formula & symmetry & case & functional & remark & result & observed \\
\hline
ZrN & Fm-3m & on the lattice of TiN & optB88-vdW & - & density of electronic states g(E) within roughly 0.2 eV on either side of the Fermi level 0.260 states/eV per atom; Fermi-surface average of vF 12.22 10⁵ m/s & - \\
ErV & #187 & - & DFT (PBEsol) & - & density of electronic states g(E) within roughly 0.2 eV on either side of the Fermi level 3.500 states/eV per atom; Fermi-surface average of vF 0.944 10⁵ m/s; spin polarisation near the Fermi level -60.31 %; maximum local spin moment 2.442 μ_B & - \\
hexagonal iron monoselenide & - & +1.5% (0001) biaxial strain, out-of-plane dimension fixed & DFT (PBE) & - & density of electronic states g(E) within roughly 0.2 eV on either side of the Fermi level 1.091 states/eV per atom; Fermi-surface average of vF 3.001 10⁵ m/s; spin polarisation near the Fermi level -44.92 %; maximum local spin moment 2.425 μ_B; strain energy 3.648 meV atom⁻¹; mean in-plane stress (negative in compression) 2.420 GPa & - \\
AgGaNd2 & #123 & under 6 GPa pressure & DFT (PBEsol) & - & density of electronic states g(E) within roughly 0.2 eV on either side of the Fermi level 2.616 states/eV per atom; spin polarisation near the Fermi level 76.74 %; maximum local spin moment 3.143 μ_B & - \\
CrSb2 & Pnnm & - & vdW-DF-C09 & not the ground state & density of electronic states g(E) within roughly 0.2 eV on either side of the Fermi level 0.625 states/eV per atom; spin polarisation near the Fermi level -76.87 %; maximum local spin moment 2.038 μ_B & ordered moment 1.94 μB (marcasite/loellingite type, for Cr, 4 K, neutron diffraction) \\
bcc titanium & - & - & RPBE & - & density of electronic states g(E) within roughly 0.2 eV on either side of the Fermi level 2.417 states/eV per atom; Fermi-surface average of vF 2.806 10⁵ m/s & - \\
B2ScTa & #31 & uniaxial [010] strain of +1.5% & DFT (PBEsol) & - & density of electronic states g(E) within roughly 0.2 eV on either side of the Fermi level 0.514 states/eV per atom; strain energy 2.757 meV atom⁻¹; stress along the uniaxial loading direction (positive for tension) 5.028 GPa & - \\
Si2GeSn & P3m1 & +2.4% biaxial strain in the (11-20) plane, other dimensions held & PBE+rVV10L & - & density of electronic states g(E) within roughly 0.2 eV on either side of the Fermi level 0.205 states/eV per atom & - \\
CoMnNiPt & #47 & -2.25% (100) biaxial strain, out-of-plane dimension fixed & DFT (PBEsol) & doubtful & density of electronic states g(E) within roughly 0.2 eV on either side of the Fermi level 1.027 states/eV per atom; strain energy 21.68 meV atom⁻¹ & - \\
HfSeTe & #187 & biaxially strained by -1.5% in the (0001) plane & r2SCAN+rVV10 & - & density of electronic states g(E) within roughly 0.2 eV on either side of the Fermi level 0.260 states/eV per atom & - \\
CsCl-type AgLi & #221 & uniaxial [110] strain of -2% & DFT (PBE) & - & density of electronic states g(E) within roughly 0.2 eV on either side of the Fermi level 0.299 states/eV per atom & - \\
Re2SSe3 & #156 & - & DFT (PBE) & - & density of electronic states g(E) within roughly 0.2 eV on either side of the Fermi level 0.710 states/eV per atom & - \\
CrNbS4 & #187 & biaxially strained by +1% in the (0001) plane & revTPSS & doubtful & density of electronic states g(E) within roughly 0.2 eV on either side of the Fermi level 0.520 states/eV per atom & - \\
HfPt2Se6 & #164 & uniaxial [1-100] strain of -1% & PBE+D3(BJ) & - & density of electronic states g(E) within roughly 0.2 eV on either side of the Fermi level 0.129 states/eV per atom; strain energy 0.801 meV atom⁻¹; stress along the uniaxial loading direction (positive for tension) -1.197 GPa & - \\
ReMoS2Se2 & - & sheet, +0.5% biaxial strain in its plane & DFT-LDA & - & density of electronic states g(E) within roughly 0.2 eV on either side of the Fermi level 0.533 states/eV per atom & - \\
NiPtSi4Zr2 & #6 & +2% (001) biaxial strain, out-of-plane dimension fixed & DFT-LDA & - & density of electronic states g(E) within roughly 0.2 eV on either side of the Fermi level 0.320 states/eV per atom & - \\
GeSiW & #65 & - & DFT (PBE) & - & density of electronic states g(E) within roughly 0.2 eV on either side of the Fermi level 0.196 states/eV per atom & - \\
TiWN2 & P3m1 & - & DFT (PBE) & - & density of electronic states g(E) within roughly 0.2 eV on either side of the Fermi level 0.229 states/eV per atom; Fermi-surface average of vF 2.480 10⁵ m/s & - \\
AsBrMnZn & #156 & under 4 GPa pressure & DFT (PBEsol) & - & density of electronic states g(E) within roughly 0.2 eV on either side of the Fermi level 0.452 states/eV per atom; Fermi-surface average of vF 3.865 10⁵ m/s; spin polarisation near the Fermi level -32.15 %; maximum local spin moment 3.752 μ_B & - \\
FeO & Fm-3m & - & revPBE & - & density of electronic states g(E) within roughly 0.2 eV on either side of the Fermi level 0.643 states/eV per atom; Fermi-surface average of vF 3.129 10⁵ m/s; spin polarisation near the Fermi level -99.82 %; maximum local spin moment 3.740 μ_B & ordered moment 4.03 μB (for Fe, for the composition Fe₀.₉₉O, at 8 K, by neutron diffraction, on a powder) \\
Nb3Sb & #223 & biaxially strained by +2% in the (111) plane & optB88-vdW & - & density of electronic states g(E) within roughly 0.2 eV on either side of the Fermi level 0.637 states/eV per atom & - \\
dihafnium sulfide & #194 & biaxially strained by +1% in the (11-20) plane & DFT (PBE) & - & density of electronic states g(E) within roughly 0.2 eV on either side of the Fermi level 0.470 states/eV per atom; strain energy 2.863 meV atom⁻¹; mean in-plane stress (negative in compression) 2.470 GPa & - \\
rock-salt mercury(II) sulfide & - & - & DFT-LDA & - & density of electronic states g(E) within roughly 0.2 eV on either side of the Fermi level 0.402 states/eV per atom; Fermi-surface average of vF 5.709 10⁵ m/s; ΔE (vs. P3221 phase) 31.97 meV atom⁻¹ & - \\
CoLa2O6Sn & #123 & - & vdW-DF-C09 & doubtful: the k-mesh, or the interpolation on it, may be too coarse & density of electronic states g(E) within roughly 0.2 eV on either side of the Fermi level 0.171 states/eV per atom; spin polarisation near the Fermi level -19.27 % & - \\
copper thiogallate & #156 & -3% (0001) biaxial strain, out-of-plane dimension fixed & DFT (PBEsol) & doubtful & density of electronic states g(E) within roughly 0.2 eV on either side of the Fermi level 0.079 states/eV per atom; mean in-plane stress (negative in compression) -6.340 GPa & - \\
C2SiTa & #186 & - & r2SCAN meta-GGA & - & density of electronic states g(E) within roughly 0.2 eV on either side of the Fermi level 0.345 states/eV per atom & - \\
tungsten monophosphide & #194 & - & DFT (PBE) & - & density of electronic states g(E) within roughly 0.2 eV on either side of the Fermi level 0.966 states/eV per atom; E − E(WC-type) 679.5 meV atom⁻¹ & - \\
ReSSe & #186 & - & optB88-vdW & - & density of electronic states g(E) within roughly 0.2 eV on either side of the Fermi level 0.930 states/eV per atom & - \\
Ga3N2Sb & #156 & +2.25% (0001) biaxial strain, out-of-plane dimension fixed & DFT-LDA & doubtful: the k-mesh, or the interpolation on it, may be too coarse & density of electronic states g(E) within roughly 0.2 eV on either side of the Fermi level 0.186 states/eV per atom & - \\
CoB & Pnma & - & rSCAN & doubtful & density of electronic states g(E) within roughly 0.2 eV on either side of the Fermi level 0.202 states/eV per atom & - \\
CuNi4PdSn2 & #166 & - & DFT (PBE) & - & density of electronic states g(E) within roughly 0.2 eV on either side of the Fermi level 0.600 states/eV per atom & - \\
HfNi2Si2 & #139 & biaxially strained by +1.6% in the (001) plane & DFT (PBEsol) & - & density of electronic states g(E) within roughly 0.2 eV on either side of the Fermi level 0.500 states/eV per atom & - \\